huntite-type NdGa₃B₄O₁₂ / r²SCAN+rVV10 / K_0 197 GPa
chalcopyrite SnCdP₂, (100) surface / r²SCAN+rVV10 / surface formation energy 0.85 J/m2
RhNi₂Sc₆ (Immm, no. 71) / r²SCAN / mass per unit volume 4.80 g/cm3 / E_hull (compound itself excluded from the hull) 10 meV/atom / cohesive energy per atom 4.77 eV/atom / DOS at the Fermi level 0.84 per eV per atom
YAsS₄ (P-1, no. 2) / r²SCAN+rVV10 / weight loss as sulfur in the first decomposition step 5.5 %
GaZn₂Ti₃ (Cmmm, no. 65) / r²SCAN+rVV10 / formation energy from the elements -0.38 eV/atom
W₂O₅ (Cmmm, no. 65) / r²SCAN, harmonic / r2SCAN wavenumber of the lowest Γ-point optical phonon (negative when imaginary) 78 cm⁻¹ / highest Γ-point phonon frequency without LO-TO splitting (r2SCAN) 732 cm⁻¹ / lowest cell-doubling phonon frequency (r2SCAN, negative if imaginary) 34 cm⁻¹ / phonon ω_min (r2SCAN, negative if imaginary, else 0) 0 cm⁻¹ / maximum phonon energy ħω_max (r²SCAN) 889 cm⁻¹ / r²SCAN mean phonon frequency 391 cm⁻¹
Al₃FeY₃Si₂ (P-62m, no. 189) / PBEsol / highest magnetic moment on any atom 0.88 Bohr magnetons / magnetization 0.00 T / magnitude of the spin polarization at the Fermi level 0.00 % / magnetic energy difference ΔE = E_other − E_FM (lowest-energy other order) -11 meV per magnetic atom
Al₂InP₃ (Imm2, no. 44) / r²SCAN / volume 22.1 Å3/atom
ZrCl₄ (P2/c, no. 13), (100) surface / r²SCAN+rVV10 / surface formation energy 0.09 J/m2
TaZrP (Pnma, no. 62) / the RPA on formation and cohesion (on r²SCAN's orbitals) (remark: from hcp Zr) / ACFDT-RPA formation energy -1.097 eV/atom
Zr4CuGa (I422) / r²SCAN / relative mass taken up as H₂ in the first step 0.53 %
PtY₃ (Pnma, no. 62), NM calculation / r²SCAN / K_0 56 GPa
rosiaite-type SrSb₂O₆ / r²SCANh / computed bandgap energy 4.73 eV [lab value: band gap = 5.0 eV (powder, optical)]
TiPb₁₅O₁₇ (Pmm2, no. 25) / r²SCAN+rVV10 / K_0 39 GPa
NiGeO₃ (R-3, no. 148) / r²SCAN+U+rVV10 / computed bandgap energy 3.71 eV
calcite-type ScBO3 (R-3c) / derived from DFT (r²SCAN) / E_g (r2SCAN starting point of G0W0) 4.81 eV
Ir₆FeMn₅ (Cmmm, no. 65) / r²SCAN / computed bandgap energy 0.00 eV
GaRhY (Pnma, no. 62) / r²SCAN / mass per unit volume 7.69 g/cm3 / E_hull (compound itself excluded from the hull) -44 meV/atom / cohesive energy per atom 5.08 eV/atom / DOS at the Fermi level 0.57 per eV per atom
Ba₂As₂Se₅ (P2₁, no. 4) / HSE06 / computed bandgap energy 1.65 eV [lab value: band gap = 1.45 eV (monoclinic Ba2As2Se5 type, powder, diffuse reflectance)]
VAgI₃ (Pnma, no. 62) / HSE06 / computed smallest valence-to-conduction band separation at the same k-point 3.17 eV
Fe₄CdMgO₈ (F-43m, no. 216) / PBEsol+DMFT at 600 K, paramagnetic / highest DMFT-calculated instantaneous local moment along the quantization axis 4.75 Bohr magnetons / largest screened local moment along one axis from paramagnetic DMFT 4.72 Bohr magnetons / PM-phase electronic gap within DMFT 4.2 eV
ordered Mg₀.₂₅Zn₀.₇₅Se (P-43m, no. 215) / HSE06 / computed smallest valence-to-conduction band separation at the same k-point 2.64 eV
RbAgHfTe3 (P21/m) / G0W0 with spin-orbit coupling / computed bandgap energy 0.91 eV
Pt₅Ni₄ (C2/m, no. 12) / r²SCAN / mass per unit volume 16.61 g/cm3 / E_hull (compound itself excluded from the hull) 39 meV/atom / cohesive energy per atom 5.31 eV/atom / DOS at the Fermi level 1.07 per eV per atom